DFT results

monoclinic ordered Na0.5Li0.5C [C2/c, No. 15], -0.75% isotropic strain within the (001) plane by DFT (PBEsol) -> theoretical band gap 3.37 eV
rhombohedral ordered Ga0.5Al1.5O3 [R3, No. 146], under uniaxial strain of +2% in the [11-20] direction, other dimensions fixed by HSE06@PBE (remark: doubtful: the step to a band edge, which was taken from another method's bands, may not hold here) -> theoretical band gap 6.35 eV [lab value: Ga0.5Al1.5O3 (alloy, R-3c): band gap = 7.88 eV (film, XPS energy-loss onset)]
orthorhombic GaB3N2As2 [Pmm2, No. 25], pressurized to 4 GPa by LAK -> theoretical band gap 0.57 eV
cubic mercurous fluoride [F-43m, No. 216] by DFT-LDA -> theoretical band gap 0.00 eV